Computed values

formula	symmetry	system	theory	remark	result	measured
MgTa2O6 (001) surface	P4_2/mnm, no. 136	slab thickness = 18.4 Å	PBE0@PBE	-	theoretical band gap Eg 5.40 eV	bulk MgTa2O6 (P42/mnm): band gap = 4.28 eV (absorption edge in optical transmission)
HfTa2Nb3N6	Pm, no. 6	Nb_Ta× center (site 2 of 2), 24-atom cell, chemical potentials of the pure elements	PET-OMat-S (machine-learned potential)	-	formation energy E_f 0.02 eV	-
TaNSe	P4/nmm, no. 129	-	DFT-PBEsol	-	B0 197 GPa	-
PbGe2SiO8	C2	N substituting for O (site 4 of 4), 12.5% N	DFT-PBE	-	unit cell dimension a 7.157 Å; cell length b 7.209 Å; c-axis length 7.736 Å; avg. dopant–NN distance 1.899 Å; change in average atomic volume 1.570 %	-
LaNi2Ge2	I4/mmm	(100) surface, 4.2 Å film	DFT (r2SCAN)	-	average DOS within approximately ±0.2 eV of the Fermi level 0.825 states/eV per atom	-
WMoS3Te	P3m1, no. 156	Sb_Te center, 1 of 4 replaced	PET-OMat-S+D3(BJ) (machine-learned potential)	-	ΔE_sub 0.50 eV	-
BN	P-6m2, no. 187	-	SevenNet-0 (machine-learned potential)	doubtful: it includes the strain energy of another functional's geometry	heat of formation -1.33 eV atom⁻¹	BN (c-BN (cubic)): formation enthalpy = -266.8 kJ/mol, or -1.383 eV/atom (298 K, fluorine bomb calorimetry)
TiW2	Cmmm, no. 65	-	DFT-PBE	-	unit cell dimension a 3.172 Å; cell length b 13.47 Å; c-axis length 4.523 Å	-
InGa4As5	I-4	(100) surface, 4.6 Å film	hybrid DFT (HSE06)	-	ionization energy 5.03 eV	-
phenacite-type Ge3N4 (0001) surface	-	slab thickness = 4.6 Å	PBE0@PBE	-	CBM depth below vacuum 5.04 eV	-
ferroelectric orthorhombic ZrO2 (010) surface	-	slab thickness = 10.2 Å	HSE06@PBE	-	theoretical smallest direct gap 5.099 eV	bulk ZrO2 (monoclinic, P21/c): smallest direct gap = 5.3 eV (electron energy loss spectroscopy)
Y2TaNbO8	P1, no. 1	-	GW (G0W0 from PBEsol)	-	theoretical band gap Eg 4.24 eV	-
CuPt-ordered InGaAs2	R3m	-	DFT-PBE	-	heat of formation -0.27 eV atom⁻¹	-
rock-salt BaS (001) surface	Fm-3m, no. 225	slab thickness = 9.6 Å	DFT (r2SCAN)	-	theoretical smallest direct gap 2.522 eV	bulk BaS (NaCl structure, Fm-3m): smallest direct gap = 3.94 eV (2 K, at X)
In2GaP2As (010) surface	Imm2, no. 44	slab thickness = 12.3 Å	HSE06@PBE	-	theoretical band gap Eg 1.51 eV	-
Zr3TiO8	C222, no. 21	-	LDA+U	-	TiO2–ZrO2 mixing energy (I41/amd endmembers as reference) 16.01 meV per atom	-
IrCo	C2/m	(001) surface, 8.6 Å film	RPBE	-	total magnetic moment per atom 0.97 μ_B/atom	-
In2GaAlO6	R3, no. 146	Li_i× center, 40-atom cell, chemical potentials of the pure elements	PBE+D3	doubtful: it includes the strain energy of another functional's geometry	formation energy E_f 0.15 eV	-
CoSO	P3m1, no. 156	nanosheet, 1L nanosheet	rev-vdW-DF2	-	cleaving energy 0.64 J m-2	-
α-LiAlO2 (11-20) surface	-	slab thickness = 14.0 Å	HSE06@PBE	-	ionization energy 7.14 eV	-
As2Se3	C2/m, no. 12	-	DFT (LDA)	-	theoretical band gap Eg 0.44 eV	As2Se3 (amorphous): optical gap = 1.8 eV (bulk glass)
lonsdaleite (C)	-	(10-11) slab, d_slab = 12.5 Å, hydrogen termination	PBE+D3	doubtful: it includes the strain energy of another functional's geometry	γ (relative to bulk and molecular H2) -0.886 J m-2	-
zinc-blende BAs (110) surface	-	slab thickness = 16.9 Å	DFT-PBEsol	-	ionization energy 5.08 eV	-
Pb2SSe (110) surface	P4/mmm, no. 123	slab thickness = 11.9 Å	DFT (LDA)	-	CBM depth below vacuum 3.69 eV	-